First-principles data

Calculations on BaCoF4 (Cmc21) with HSE06+D3 yield a spin moment of Co of 2.62 μB. As measured, it has an ordered moment of 3.4 μB (for Co, 4.7 K). Calculations on CoSb2O6 (P42/mnm) with DFT-r2SCAN yield a spin moment of Co of 2.56 μB. Experiment gives it an ordered moment of 3.3 μB (powder, for Co, neutron diffraction). With rev-vdW-DF2, we obtain for CdCl2-type CoCl2 (R-3m) a spin moment of Co of 2.48 μB. When CoCl2 (R-3m) is measured, the ordered moment is 3 μB (rhombohedral, for Co, neutron diffraction). With MS2, we obtain for spinel Co3S4 a spin moment of Co of 2.14 μB. With optB88-vdW, we obtain for ilmenite CoTiO3 a spin moment of Co of 2.41 μB. In experiments on CoTiO3 (R-3), the ordered moment is 3.08 μB (ilmenite, for Co, 1.5 K, neutron powder diffraction). With rev-vdW-DF2, we obtain for orthorhombic LuCoC2 (Amm2) a spin moment of Co of 0.00 μB. Calculations on full-Heusler Co2MnSn with r2SCAN0 yield a spin moment of Co of 1.90 μB and a spin moment of Mn of 4.21 μB. When it is measured, the ordered moment is 0.75 μB (L2_1, for Co) and the ordered moment is 4 μB (L2_1, for Mn). Calculations on tetragonal Cu2CoSnS4 (I-42m) with DFT (LDA) yield a spin moment of Co of 1.44 μB. Calculations on Co2TiGa (Fm-3m) with DFT-PBE yield a spin moment of Co of 0.62 μB. With r2SCAN-L, we obtain for CoS2 (Pa-3) a spin moment of Co of 0.98 μB. In the lab, it shows an ordered moment of 0.85 μB (for Co, neutron diffraction). With BEEF-vdW, we obtain for trogtalite (CoSe2) a spin moment of Co of 0.96 μB. Calculations on perovskite RbCoF3 with revTPSS yield a spin moment of Co of 2.57 μB. Experimentally, RbCoF3 (phase not stated) has an ordered moment of 3 μB (for Co, 4.2 K).